Q: What does PBE give for an ultrathin sheet of SnGeSb4Te8 (remark: doubtful: it includes the strain energy of another functional's geometry)?
A: The formation energy is -0.1 eV/atom.

Task: estimate the SevenNet-l3i5 (machine-learned potential) result for cubic NiIr3 (Pm-3m, no. 221).
Answer: formation energy 0.0 eV/atom

Q: What does PBEsol give for InGaAl3As5 (Imm2)?
A: The formation energy is -0.4 eV/atom.

Task: estimate the PBEsol result for Ru4GeSn3 (R3).
Answer: formation energy -0.1 eV/atom

Task: estimate the PET-OMat-S (machine-learned potential) result for Ga2Al4PAs5 (P3m1).
Answer: formation energy -0.4 eV/atom

Task: estimate the LDA result for monoclinic lithium niobate (LiNbO3) (C2/m, no. 12).
Answer: formation energy -2.9 eV/atom
Experimentally, LiNbO3 (rhombohedral, R3c) has a formation enthalpy of -1342 kJ/mol, or -2.782 eV/atom (powder, 298 K, oxide melt solution calorimetry with thermochemical cycle).

Task: estimate the PBE+D3(BJ) result for monoclinic Mg2SiGeO6 (Cm, no. 8) (remark: doubtful: it includes the strain energy of another functional's geometry).
Answer: formation energy -2.5 eV/atom

Q: What does PBE give for orthorhombic ScVSi2 (Pmn2_1, no. 31)?
A: The formation energy is -0.6 eV/atom.

Task: estimate the r²SCAN+D3(BJ) result for rhombohedral Na2TaNbO6 (R3, no. 146).
Answer: formation energy -2.8 eV/atom

Q: What does PBE give for orthorhombic ruthenium diboride (remark: doubtful: it includes the strain energy of another functional's geometry)?
A: The formation energy is -0.3 eV/atom.

Task: estimate the LDA result for an ultrathin sheet of hexagonal niobium disulfide (NbS2) (P6_3/mmc, no. 194) (1-layer) (remark: doubtful: it includes the strain energy of another functional's geometry).
Answer: formation energy -1.2 eV/atom

Task: estimate the LDA result for trigonal InGaAlAs3 (P3m1, no. 156).
Answer: formation energy -0.3 eV/atom